Simulation summary

Q: What does r2SCAN give for Ti3VSi4 in Pmmm?
A: The density of states within about 0.4 eV of the Fermi level is 0.582 states/eV per atom.

Task: estimate the r2SCAN result for a sheet of TiPtS3Te (remark: doubtful).
Answer: density of states within about 0.4 eV of the Fermi level 0.236 states/eV per atom

Task: estimate the r2SCAN result for an Al substitutional on Si (AlSi) in MoSiAs in P4/nmm (site fraction 1/8).
Answer: density of states within about 0.4 eV of the Fermi level 0.487 states/eV per atom

Task: estimate the PBEsol result for an O substitutional on P (OP) in NbP (niobium phosphide) in P6_3/mmc (12.5% O doping).
Answer: density of states within about 0.4 eV of the Fermi level 0.429 states/eV per atom

Q: What does PBE give for a neutral vacant Ge site (VGe) (next to 4 Ge) in PbGe3 in P-4m2 (32-atom simulation cell)?
A: The density of states within about 0.4 eV of the Fermi level is 0.360 states/eV per atom.

Task: estimate the LDA result for a Bi substitutional on Si (BiSi) in TaSiC2 in P3m1 (site fraction 1/9).
Answer: density of states within about 0.4 eV of the Fermi level 0.348 states/eV per atom

Q: What does rVV10 give for a Ga substitutional on Si (GaSi) (site 2 of 2) in hexagonal palladium silicide (16.7% Ga doping)?
A: The density of states within about 0.4 eV of the Fermi level is 0.298 states/eV per atom.

Task: estimate the PBEsol result for ordered Sn0.5Si0.5Ge4C in Cm.
Answer: density of states within about 0.4 eV of the Fermi level 0.101 states/eV per atom

Q: What does PBE give for PbCdLi2 in Fm-3m (remark: doubtful)?
A: The density of states within about 0.4 eV of the Fermi level is 0.301 states/eV per atom.

Task: estimate the LDA result for a neutral lattice vacancy (VAs) in black arsenic (24-atom simulation cell).
Answer: density of states within about 0.4 eV of the Fermi level 0.224 states/eV per atom

Q: What does vdW-DF-cx give for MgNSe3 in R-3?
A: The density of states within about 0.4 eV of the Fermi level is 0.173 states/eV per atom.

Task: estimate the r2SCAN result for a neutral Nb-on-Ta antisite in TaNb4N5 in P-6m2 (40-atom cell).
Answer: density of states within about 0.4 eV of the Fermi level 0.092 states/eV per atom

Q: What does rev-vdW-DF2 give for a neutral Ti vacancy in WTiSe2Te2 in P3m1 (24-atom cell) (remark: doubtful: the average over energy may be far from the value at the Fermi level itself, and can even change the other way)?
A: The density of states within about 0.4 eV of the Fermi level is 0.334 states/eV per atom.

Task: estimate the PBEsol result for a Ge substitutional on P (GeP) in Al2BaP2 in P6_3/mmc (25% Ge doping).
Answer: density of states within about 0.4 eV of the Fermi level 0.299 states/eV per atom

Task: estimate the SCAN result for Ti8N5 in P-4m2.
Answer: density of states within about 0.4 eV of the Fermi level 0.551 states/eV per atom

Q: What does PBEsol give for a neutral vacant Hf site (VHf) in ordered Zr0.5Ti0.5HfCN in P4/mmm (32-atom simulation cell)?
A: The density of states within about 0.4 eV of the Fermi level is 0.263 states/eV per atom.

Q: What does PBEsol give for NbSiC2 in R3m?
A: The density of states within about 0.4 eV of the Fermi level is 0.404 states/eV per atom.

Q: What does PBE give for A15 IrTi3?
A: The density of states within about 0.4 eV of the Fermi level is 1.331 states/eV per atom.

Q: What does PBE give for a Nb substitutional on Ti (NbTi) in Al6WTi in P4/mmm (site fraction 1/4)?
A: The density of states within about 0.4 eV of the Fermi level is 0.344 states/eV per atom.

Task: estimate the PBEsol result for C substituting for O in Hf6O in P-31c (1 in 6).
Answer: density of states within about 0.4 eV of the Fermi level 0.604 states/eV per atom

Task: estimate the r2SCAN result for a Nb substitutional on Ta (NbTa) in Al4TaTi in Amm2 (site fraction 1/6).
Answer: density of states within about 0.4 eV of the Fermi level 0.402 states/eV per atom

Task: estimate the PBE+D3(BJ) result for WTaSe2Te2 in P3m1 (remark: doubtful: the average over energy may be far from the value at the Fermi level itself, and can even change the other way).
Answer: density of states within about 0.4 eV of the Fermi level 0.438 states/eV per atom

Task: estimate the RPBE result for AgFeO2 (silver ferrite) in R-3m.
Answer: density of states within about 0.4 eV of the Fermi level 0.675 states/eV per atom, spin polarisation near the Fermi level -84.07 % and largest spin moment on one atom 0.956 μB

Q: What does LDA give for wüstite (iron(II) oxide)?
A: The density of states within about 0.4 eV of the Fermi level is 0.708 states/eV per atom, the spin polarisation near the Fermi level is -96.61 % and the largest spin moment on one atom is 3.698 μB.
Experimentally, FeO (Fm-3m) has an ordered moment of 4.03 μB (for Fe, for the composition Fe₀.₉₉O, at 8 K, by neutron diffraction, on a powder).

Q: What does r2SCAN give for RuCo5Lu2B4 in Cmmm?
A: The density of states within about 0.4 eV of the Fermi level is 0.515 states/eV per atom and the energy of mixing from LuCo3B2 and LuRu3B2 in the P6/mmm structure is 13.32 meV/atom.

Q: What does r2SCAN give for Cd substituting for Na in NaPd3O4 in Pm-3n (1 in 4) (remark: doubtful)?
A: The density of states within about 0.4 eV of the Fermi level is 0.300 states/eV per atom.

Q: What does LDA give for ZrTaTe2S2 in P2/m?
A: The density of states within about 0.4 eV of the Fermi level is 0.481 states/eV per atom.

Q: What does r2SCAN+D3(BJ) give for a Sn substitutional on Sb (SnSb) (site 2 of 2) in β-antimony telluride in C2/m (site fraction 1/12)?
A: The density of states within about 0.4 eV of the Fermi level is 0.549 states/eV per atom.

Q: What does PBE give for ordered NbS1.5Se0.5 in P3m1 (remark: doubtful)?
A: The density of states within about 0.4 eV of the Fermi level is 0.680 states/eV per atom.

Q: What does PBEsol give for CuSi2P3 in P3m1?
A: The density of states within about 0.4 eV of the Fermi level is 0.364 states/eV per atom.

Q: What does PBEsol give for a neutral N interstitial in Ga2NP in R3m (28-atom cell) (remark: doubtful)?
A: The density of states within about 0.4 eV of the Fermi level is 0.169 states/eV per atom.

Q: What does PBEsol give for Hf4CN3 in Cmmm?
A: The density of states within about 0.4 eV of the Fermi level is 0.259 states/eV per atom.